{"formula": "rock-salt SrSe", "sg": "Fm-3m", "lab value": "zone-centre LO phonon = 201 cm⁻¹", "xc": "revPBE+D3", "highest Γ-point phonon frequency including LO-TO splitting [cm-1]": 205, "wavenumber of the LO mode at the zone centre [cm-1]": 205}
{"formula": "Na2ZnSn2S6", "sg": "Fdd2", "lab value": "volume = 25.28 Å³/atom (293 K, diffraction)", "xc": "B3LYP", "average volume per atom [Å^3/atom]": 27.6}
{"formula": "A15 Mo3Ga", "sg": "Pm-3n", "lab value": "formation enthalpy = -66.4 kJ/mol, or -0.172 eV/atom (powder, high-temperature direct synthesis calorimetry)", "xc": "r2SCAN0", "ΔEf [eV atom⁻¹]": -0.20}
{"formula": "bytízite (Cu3SbSe3)", "lab value": "volume = 20.70 Å³/atom (diffraction)", "xc": "r2SCAN+D4", "average volume per atom [Å^3/atom]": 20.4}